{"formula": "InAl₄P₂As₃", "sg": "I4̄m2", "case": "Cd-on-In substitution, 1 out of 5", "xc": "HSE06", "ΔE_sub [eV]": 1.23}
{"formula": "V₂Se₃", "sg": "C2/m", "case": "neutral vanadium vacancy (7-fold site), supercell size: 30 atoms", "xc": "r2SCAN+D3(BJ)", "remark": "doubtful", "mean outward NN displacement Δr around the defect [angstrom]": 0.053, "maximum change in position of a host atom [angstrom]": 0.312}
{"formula": "Ba3GeO5", "sg": "P-43m", "case": "In substituting for Ge, 1 in 4", "xc": "r2SCAN+D3(BJ)-ATM", "total spin magnetic moment of the cell [μ_B]": 1, "largest atomic spin magnetic moment [μ_B]": 0.250}
{"formula": "Al5As3Sb2", "sg": "Cm", "case": "(010) surface, 6.2 Å film", "xc": "r²SCAN", "surface energy per unit area [J m⁻²]": 0.77}
{"formula": "PdNb₂Te₆", "sg": "C2/m", "case": "free-standing 2D crystal, N = 2 layers", "xc": "rVV10", "cleavage energy [J m⁻²]": 0.48}
{"formula": "SrAl₂Te₄ (100)", "sg": "P4/nbm", "case": "12.3 Å slab", "xc": "r²SCAN", "IP [eV]": 5.82}
{"formula": "Sc₂ZrS₃", "sg": "P6₃/mmc", "case": "neutral S vacancy (next to 3 Sc and 3 Zr), 36-atom simulation cell, with respect to the elemental phases", "xc": "PBEsol", "formation energy [eV]": 3.57}
{"formula": "SrPd3P", "sg": "C2/m", "case": "neutral Pd vacancy (12-fold site), 30-atom cell", "xc": "EV93", "electronic density of states near the Fermi level (within about 0.4 eV) [states/eV per atom]": 0.430}
{"formula": "copper silver sulfide (AgCuS)", "sg": "Pnma", "case": "(100) surface plane, 15.9 Å slab", "xc": "r2SCAN+D3(BJ)-ATM", "electron affinity χ [eV]": 2.95}
{"formula": "CoPtNi₃", "sg": "R3m", "xc": "EAM (force field)", "elastic stiffness coefficient c44 [GPa]": 58.18, "νH": 0.343, "aggregate compressional wave velocity VP [km s⁻¹]": 4.658, "transverse wave speed cT in a polycrystalline solid [km s⁻¹]": 2.280, "Debye temperature from elastic wave velocities [K]": 335.9}
{"formula": "Ca₂Pd₃Sb", "sg": "P6₃/mmc", "xc": "PBEsol", "electronic density of states near the Fermi level (within about 0.4 eV) [states/eV per atom]": 0.483, "GH [GPa]": 41.61, "Young's modulus (Voigt–Reuss–Hill average) [GPa]": 109.4, "elastic stiffness coefficient c11 [GPa]": 162.2, "elastic stiffness coefficient c12 [GPa]": 59.11, "elastic stiffness coefficient c13 [GPa]": 65.67}
{"formula": "YSc₃Ni₄ (101̄0)", "sg": "R3̄m", "case": "3.8 Å slab", "xc": "r2SCAN+rVV10", "remark": "doubtful: it includes the strain energy of another functional's geometry", "surface energy per unit area [J m⁻²]": 1.64}
{"formula": "TiTaNi₂Si₂ (010)", "sg": "Amm2", "case": "3.9 Å slab", "xc": "HSE06", "remark": "doubtful: it includes the strain energy of another functional's geometry", "surface energy per unit area [J m⁻²]": 2.27}
{"formula": "Rb₃FeO₃", "sg": "C2/m", "case": "Sn-on-Fe substitution, 1 out of 6", "xc": "HSE06", "ΔE_sub [eV]": 1.52}
{"formula": "CsScCdCl₆", "sg": "P312", "xc": "PBEsol", "remark": "doubtful", "mh* (harmonic average over directions) [m_0]": 6.232}
{"formula": "Hf₃Pd₅ (110)", "sg": "P4/mmm", "case": "4.8 Å slab", "xc": "r2SCAN+D3(BJ)-ATM", "remark": "doubtful: it includes the strain energy of another functional's geometry", "surface energy per unit area [J m⁻²]": 1.84}
{"formula": "WRu₂Ni", "sg": "P4/mmm", "case": "neutral interstitial N atom, supercell size: 32 atoms", "xc": "r²SCAN", "maximum change in position of a host atom [angstrom]": 0.181}
{"formula": "InAlBSb₃ (010)", "sg": "Cm", "case": "4.2 Å slab", "xc": "r²SCAN", "electron affinity χ [eV]": 3.70}
{"formula": "Na2Ga2SSe3", "sg": "C2", "case": "neutral Ga vacancy, 48-atom cell", "xc": "PBEsol", "total spin magnetic moment of the cell [μ_B]": 1, "largest atomic spin magnetic moment [μ_B]": 0.240}
{"formula": "CaY₂HfP₄", "sg": "P2/m", "case": "neutral antisite Hf on the Y sublattice (site 1 of 2), 32-atom simulation cell, with respect to the elemental phases", "xc": "rev-vdW-DF2", "remark": "doubtful: it includes the strain energy of another functional's geometry", "formation energy [eV]": 1.28}
{"formula": "beta-gallium monotelluride", "xc": "HSE06+D3(BJ)", "computed max. energy gap near EF [eV]": 0.909, "computed electronic gap between occupied and empty levels [eV]": 0.909, "experimental value": "GaTe (P63/mmc): smallest direct gap = 1.45 eV (film, optical transmission)"}
{"formula": "Ni2AuSn2Sb2", "sg": "R-3m", "case": "(10-11) surface, 3.7 Å film", "xc": "SG4", "remark": "doubtful: it includes the strain energy of another functional's geometry", "surface energy per unit area [J m⁻²]": 0.69}
{"formula": "β-tellurium(VI) oxide", "case": "Pt-on-Te substitution, 1 out of 8", "xc": "r2SCAN+D3(BJ)", "total spin magnetic moment of the cell [μ_B]": 2, "largest atomic spin magnetic moment [μ_B]": 0.517}
{"formula": "Sr2NiPdSe4", "sg": "C2/m", "xc": "r²SCAN", "energy relative to the composition-weighted average of SrPdSe₂ and SrNiSe₂ in their Cmcm forms [meV per atom]": 4.167}
{"formula": "Sc₇NiI₁₂", "sg": "R3̄", "case": "neutral I vacancy (site 1 of 2), supercell size: 40 atoms", "xc": "r²SCAN", "largest atomic spin magnetic moment [μ_B]": 0.703}
{"formula": "neptunium (Np)", "sg": "P4/nmm", "case": "(100) surface plane, 11.4 Å slab", "xc": "r2SCAN+SOC", "work function [eV]": 3.63}
{"formula": "LaYAgCu (110)", "sg": "F4̄3m", "case": "10.2 Å slab", "xc": "PBEsol", "electronic density of states near the Fermi level (within about 0.2 eV) [states/eV per atom]": 0.961}
{"formula": "Fe2PdNi", "sg": "I4/mmm", "case": "Mn substituting for Fe, 1 in 16", "xc": "PBEsol", "unit-cell parameter a [angstrom]": 3.627, "lattice parameter c [angstrom]": 7.338, "average distance from the impurity site to the 12 nearest atoms [angstrom]": 2.594, "relative change in mean atomic volume [%]": 0.446}
{"formula": "AuSn₄Sb₃", "sg": "Pmn2₁", "case": "neutral antisite Au on the Sn sublattice (site 1 of 3), supercell size: 32 atoms", "xc": "HSE06", "electronic density of states near the Fermi level (within about 0.4 eV) [states/eV per atom]": 0.155}
{"formula": "Ca₂RhF₈ (100)", "sg": "C2/m", "case": "9.0 Å slab", "xc": "LDA", "remark": "doubtful: the smearing may have much effect on the result", "magnetization M [μB/atom]": 0.09}
{"formula": "Ag₂Cr₂SiS₆", "sg": "C2/m", "xc": "r²SCAN", "remark": "not the ground state", "magnetization M [μB/atom]": 0.55}
{"formula": "Pd₃Ge₄ (112̄0)", "sg": "R3̄m", "case": "5.9 Å slab", "xc": "HSE06", "electronic density of states near the Fermi level (within about 0.2 eV) [states/eV per atom]": 0.327}